Formula & Space group & expt. & Functional & Remark & Highest Γ-point phonon frequency [cm^-1] \\
\hline
Sn4As3 & R-3m, #166 & Sn4As3 (R3m): highest zone-centre phonon 178 cm⁻¹ (single crystal, polarized Raman) & RPBE & without LO-TO splitting & 159 \\